Al$_3$P$_2$Sb (space group I$\bar{4}$m2), (001) plane strained biaxially by -2% by r2SCAN => cell volume per atom 23 Å^3/atom
Sr2RhAl (space group R3m) by vdW-DF2 => formation energy from the elements -0.6 eV atom⁻¹
NbW (space group Fd$\bar{3}$m) by RPA@r2SCAN => energy difference ΔE with respect to the Cmmm phase -31.55 meV atom⁻¹
MnGe (space group P2$_1$3), 5 GPa by r2SCAN => calculated VBM–CBM gap 0.0 eV; vs measured: MnGe (P213) at ambient pressure: band gap 0 eV (a metal, no gap)
Ag2CdSnSSe3 (space group Cm) by PBEsol => formation energy from the elements -0.3 eV atom⁻¹
SnIn$_4$Te$_7$ (space group P$\bar{3}$m1) by rVV10 => elastic stiffness c33 39.35 GPa, elastic stiffness c44 8.07 GPa, Poisson's ratio (Voigt–Reuss–Hill average) 0.357
GaAl$_3$P$_3$As (space group Pmm2) by r2SCAN+D4 => formation energy from the elements -0.6 eV atom⁻¹
CaSnO3 (space group R3c) by PBEsol => lowest optical phonon frequency at Γ (imaginary shown as negative) 173.1 1/cm
CoSnCl$_5$F (space group P1) by PBEsol => calculated density 3.723 g/cm³, average nearest-neighbor distance 2.254 angstrom, a-axis length 5.939 angstrom, cell parameter along the b axis 5.969 angstrom, unit-cell edge length c 6.304 angstrom, average nearest-neighbor distance around F (CN = 2) 2.090 angstrom
TaP (space group P-62m) by HSE06 => formation energy from the elements -0.5 eV atom⁻¹
cubic AlP, (111) plane strained biaxially by +1.5% by PBEsol => cell volume per atom 21 Å^3/atom
Sr$_2$AgAuCu$_2$Si$_4$ (space group C222) by vdW-DF3-opt2 => formation energy from the elements -0.4 eV atom⁻¹
Cu2SnSTe2 (space group Cmc21) by MACE-MPA-0 (machine-learned potential) => Voigt–Reuss–Hill shear modulus 13.13 GPa, Young's modulus (Voigt–Reuss–Hill average) 35.62 GPa, highest phonon frequency at q = 0 for the cell used in the calculation 257.8 1/cm, Poisson's ratio (Voigt–Reuss–Hill average) 0.357, longitudinal wave velocity of the polycrystalline aggregate 3.248 km/s, S-wave velocity of the polycrystalline material 1.532 km/s
B$_3$PAsSb (space group P3m1) by HSE06 => calculated minimum direct band gap 2.267 eV
NbW$_2$MoB$_4$ (space group Amm2) by MS-PBEl => formation energy from the elements -0.5 eV atom⁻¹
CdSnSiO5 (space group C2/c) by r2SCAN+D3(BJ)-ATM => formation energy from the elements -2.2 eV atom⁻¹
Mg$_3$Cd$_3$Se$_5$Te (space group P3m1) by HSE06 => cell volume per atom 29 Å^3/atom
Ti5Mo (space group P4/mmm) by r2SCAN => cell volume per atom 17 Å^3/atom
FeTaTeSe$_2$ (space group Pm) by HSE12 (remark: not the ground state) => maximum local spin moment 3.328 Bohr magnetons
BaCu$_2$B$_2$ (space group I4/mmm) by MACE-MPA-0 (machine-learned potential) => lowest optical phonon frequency at Γ (imaginary shown as negative) 71.42 1/cm
Au$_2$AgIn (space group I$\bar{4}$m2) by SevenNet-0 (machine-learned potential) => cell volume per atom 19 Å^3/atom
SrCr$_2$F$_6$ (space group P$\bar{3}$1m) by PBEsol+DMFT => largest paramagnetic-state d-shell local moment at long times 3.929 Bohr magnetons, max. d-shell μ$_{inst}$ 3.951 Bohr magnetons
CsTiO$_6$I (space group P312), (0001) plane strained biaxially by -2% by r2SCAN => static dielectric constant ε$_0$ 9
Rb2AgRhH6 (space group P-3m1), -1.5% biaxial strain in the (0001) plane by optB88-vdW => ΔE vs. the undeformed cell 1.135 meV atom⁻¹, mean in-plane stress (negative in compression) -0.773 GPa
IrB (space group P4/nmm) by AM05 => electronic density of states near the Fermi level (within about 0.2 eV) 0.327 states/eV per atom, mean magnitude of the group velocity on the Fermi surface 5.283 10⁵ m/s
Ga$_2$Al$_5$P$_4$Sb$_3$ (space group R3m) by r2SCAN+rVV10 => cell volume per atom 24 Å^3/atom
CrGa$_2$Se$_4$ (space group P$\bar{3}$m1), lattice parameters set to CrGa$_2$S$_4$ values by r2SCAN => electronic density of states near the Fermi level (within about 0.2 eV) 0.390 states/eV per atom, spin polarisation near the Fermi level 70.09 %, maximum local spin moment 3.539 Bohr magnetons
ScZr$_4$Cu (space group P4/mmm) by PBEsol => formation energy from the elements -0.1 eV atom⁻¹
Sr2HgO3 (space group R-3m) by MACE-MPA-0 (machine-learned potential) => cell volume per atom 20 Å^3/atom
Zr$_3$C (space group R$\bar{3}$c) by r2SCAN => electronic density of states near the Fermi level (within about 0.2 eV) 0.821 states/eV per atom
LaMoN$_3$ (space group Pmc2$_1$) by r2SCAN => CBM effective mass 0.60 m_e
Ta$_2$Ti$_3$C$_2$N$_3$ (space group P3m1) by r2SCAN+SOC => electronic density of states near the Fermi level (within about 0.2 eV) 0.477 states/eV per atom, maximum local spin moment 0.634 Bohr magnetons, largest orbital moment magnitude on any atom 0.023 Bohr magnetons